monoclinic InGaAl₈P₈Sb₂ (space group C2, #5) / PET-OMAD-S+D3(BJ) (machine-learned potential) / VRH shear modulus G 34.66 GPa / aggregate Young's modulus Y (VRH) 90.56 GPa / ω_max(Γ) of the simulation cell 451.8 1/cm / ΔH_mix relative to InAl₄P₄Sb (Imm2) and GaAl₄P₄Sb (Imm2) 1.477 meV atom⁻¹ / ν (Hill average) 0.307 / Vickers hardness HV from an empirical formula 5.233 GPa
trigonal Al₆P₃AsSb₂ (space group P3m1, #156), Al-site Hg (site 4 of 6), 1 in 18 / PBE0 / calculated maximum bandgap in the neighbourhood of the Fermi energy 0.253 eV / calculated energy gap between occupied and unoccupied states 0.000 eV
Hf6InN (space group R-3), (11-20) surface, 4.2 Å film / PBEsol / work function 3.60 eV
Ba₂CoN₂, film, in (001) orientation,, about 13 Å thick (on the ordered crystal's own axes), with P for the outermost N / r2SCAN / magnetic moment per atom 0.58 μB per atom
rhombohedral La₂PtAl (space group R3m, #160) / r2SCAN+rVV10 / V/N 24.5 Å³ per atom
ZrTi4NbN6 (space group P3m1), neutral Ti vacancy (site 3 of 4), 48-atom cell, from the pure elements / PBEsol (remark: doubtful: the cells may differ in a second way, such as a distortion that only some of them made, so their differences needn't come from the stated change) / ΔEf 3.90 eV
monoclinic CoCu₇ (space group P2/m, #10), Cu-site Fe (site 4 of 5), 1 in 28 / PBEsol / density of states within about 0.4 eV of the Fermi energy 0.544 states/eV per atom / spin polarisation near the Fermi level -39.89 % / total spin moment ms of the cell 8.222 μ_B / maximum atom-resolved spin moment 2.642 μ_B
orthorhombic BaCu₃InS₄ (space group Ama2, #40) / HSE12 / calculated maximum bandgap in the neighbourhood of the Fermi energy 2.477 eV / calculated energy gap between occupied and unoccupied states 2.477 eV; vs measured: band gap 2.02 eV (UV-vis diffuse reflectance)